DFT (r2SCAN) run on Sc2ZrN3 (Immm), neutral N vacancy finished: change in net magnetic moment per vacancy = 0.00 μB
an estimate of Ce³⁺'s light (r2SCAN+U ΔSCF and a learned potential's force constants) run on CaLa5N21OSi12 (P1, #1) finished: estimated Ce³⁺ Stokes shift = 0.43 eV, estimated FWHM of each of the two Ce³⁺ emission bands at 300 K = 280 meV
hybrid DFT (HSE06) run on Bi3S6Sb (P2_1/m, #11) finished: computed min. direct gap = 1.63 eV
DFT (r2SCAN) run on O10S2Sr6Zr3 (P2_1/c, #14) finished: bulk modulus K = 104 GPa
r2SCAN+rVV10 run on Na3As (P6/mmm) finished: magnetization M = 0.0 Bohr magnetons per atom
DFT (r2SCAN) run on In2N4W (R-3, #148) finished: G-modulus = 33 GPa, modulus of elasticity = 91 GPa
r2SCAN+U run on BaO8P2V (C2/m, #12) finished: G-modulus = 47 GPa, modulus of elasticity = 114 GPa
r2SCAN+rVV10 run on Pb2Bi2Te5 (P-3m1) finished: computed electronic band gap = 0.0 eV
r2SCAN+rVV10 run on CuKSe3Zr (Cmcm, #63) finished: density = 5.03 g/cm³, decomposition energy ΔE_d (compound minus competing phases) = -56 meV per atom, cohesive energy E_c = 4.50 eV per atom
HSE06 with spin-orbit coupling where it matters, at 300 K run on AsMg9N3Sb2 (P-3m1, #164) finished: HSE06 hole DOS mass = 0.52 mₑ
r2SCAN+rVV10 run on Cu4Zn (I4/mmm), (105) surface finished: electron work function = 4.9 eV
hybrid DFT (HSE06) run on Hf2O5Tl2 (P-1, #2) finished: computed min. direct gap = 2.61 eV, computed band gap with SOC = 2.22 eV
DFT (r2SCAN) run on O6Pb2TiZr (I4mm, #107), (001) face (remark: may be polar) finished: surface energy σ = 1.5 J/m²
r2SCAN+rVV10 run on Cd2Cu2GeS10Zn5 (C2, #5), neutral Cd monovacancy, cadmium-rich environment finished: defect formation energy = 2.2 eV
r2SCAN+rVV10 run on GeSi2O6 (C2/c) finished: electron density-of-states effective mass = 0.54 mₑ, hole DOS mass = 2.82 mₑ, smallest vertical gap to the next band up among states near the conduction band edge = 2.07 eV, lightest principal electron mass = 0.49 mₑ, heaviest principal electron mass = 0.61 mₑ, energy of the lowest opposite-spin conduction state above the conduction band minimum = 0.00 eV
G0W0@r2SCAN run on Cd5(SH)2S3BrCl (Pmn21), start: r²SCAN finished: smallest direct energy gap from single-shot GW with r²SCAN orbitals and eigenvalues = 3.03 eV, E_g,dir − E_g (G0W0 on r2SCAN) = 0.00 eV
HSE06+D3 run on As2Be2Mg2Te (R-3m, #166) finished: computed electronic band gap = 1.3 eV
DFT (r2SCAN) run on AsGeNi4 (Pmn2_1, #31), (120) face, NSP calculation finished: electron work function = 4.9 eV
r2SCAN+rVV10 run on Ge3S2Se (C2/m, #12) finished: enthalpy of formation = -0.3 eV per atom
DFT (r2SCAN) run on AlInO3 (Pnma, #62) finished: average volume per atom = 10 Å3/atom
r2SCAN+rVV10 run on PdTe3 (P2/m) finished: density = 7.69 g/cm³, cohesive energy E_c = 3.22 eV per atom, total DOS at the Fermi energy = 0.374 per eV per atom
DFT (r2SCAN) run on C3Mg5Nb2O6Ti2 (P-3m1, #164) finished: G-modulus = 144 GPa, modulus of elasticity = 350 GPa
DFT (r2SCAN) run on Os3Ru (P6_3/mmc, #194) finished: computed electronic band gap = 0.0 eV
hybrid DFT (HSE06) run on Lu3NbO7 (Cm, #8) finished: computed electronic band gap = 4.5 eV [experiment: Lu3NbO7 (alloy, Fm-3m): band gap 3.8 eV (absorption edge in optical transmission)]
DFT (r2SCAN) run on AgAl4LaO24Ta4Zn6 (P23, #195) finished: average volume per atom = 10 Å3/atom
DFT (r2SCAN) run on scheelite F4LiLu finished: computed electronic band gap = 8.0 eV [experiment: band gap 10.4 eV (scheelite, single crystal)]
HSEsol run on Ba24In15P32Sb (P1, #1) finished: average volume per atom = 29 Å3/atom
r2SCAN+rVV10 run on spinel CdLu2Se4 finished: magnetization M = 0.0 Bohr magnetons per atom
r2SCAN+rVV10 run on Ba2Cu11Li4 (P-3m1, #164) finished: average volume per atom = 19 Å3/atom
hybrid DFT (HSE06) run on Ba6Ti5OS15 (C2221) finished: computed electronic band gap = 1.5 eV
r2SCAN+D4 run on Se2Ta (P-62c, #190) (remark: the magnetic order is undecided) finished: highest magnetic moment on any atom = 0.40 μB, spontaneous magnetization = 0.13 T, magnitude of the spin polarisation P at the Fermi energy = 42 %, energy of the lowest non-ferromagnetic order relative to the ferromagnetic state = 1 meV per magnetic atom
r2SCAN+rVV10 run on monoclinic AsFeO4 (P2_1/c, #14) finished: G-modulus = 39 GPa, modulus of elasticity = 102 GPa